Calculated properties

When RbSrCO$_3$F in P$\bar{6}$m2 (-1% isotropic strain within the (10$\bar{1}$0) plane) is calculated with r2SCAN+D3(BJ)-ATM, the volume is 16.2 Å³ per atom. Measurements on unstrained RbSrCO3F (P-6m2) find a volume of 16.65 Å³/atom (293 K, diffraction).

When Ta4Mn in I4/m is calculated with r2SCAN+rVV10, the volume is 16.4 Å³ per atom.

We ran HSE06 on ZnIn2O4 in Cmcm and found that its volume is 11.7 Å³ per atom.

When Mg$_6$GaAl in Amm2 is calculated with r2SCAN, the volume is 20.5 Å³ per atom.

We ran LDA on K2ZnSe2 in Ibam and found that its volume is 27.3 Å³ per atom.

When Hf2MnVPt4 in Cmmm, No. 65 is calculated with PBEsol (remark: doubtful), the volume is 15.6 Å³ per atom.

When Pt$_2$RhZn in Pmm2 is calculated with rMS-RPBEl, the volume is 14.4 Å³ per atom.

We ran r2SCAN+D3(BJ) on Be2CdZnTe4 in P3m1 and found that its volume is 26.5 Å³ per atom.

We ran LAK on WAl in P4/nmm and found that its volume is 15.7 Å³ per atom.

We ran rVV10 on AgGaP$_2$Se$_4$S$_2$ in C2 and found that its volume is 23.6 Å³ per atom.

When Mg$_2$Pb$_2$SnS$_5$ in R3m (4 GPa) is calculated with LDA, the volume is 20.7 Å³ per atom.

We ran HSE06 on La$_3$LuAg$_4$O$_4$ in I4mm and found that its volume is 20.7 Å³ per atom.

When ZrTiV$_{10}$ in C2/m is calculated with PBEsol, the volume is 14.0 Å³ per atom.

When W is calculated with rev-vdW-DF2, the volume is 15.8 Å³ per atom. In the lab, it shows a volume of 15.85 Å³/atom (diffraction).

We ran HISS on VFe$_4$AlSi$_2$ in R$\bar{3}$m and found that its volume is 10.3 Å³ per atom.

We ran PBEsol on Al3InN4 in P-43m and found that its volume is 11.6 Å³ per atom.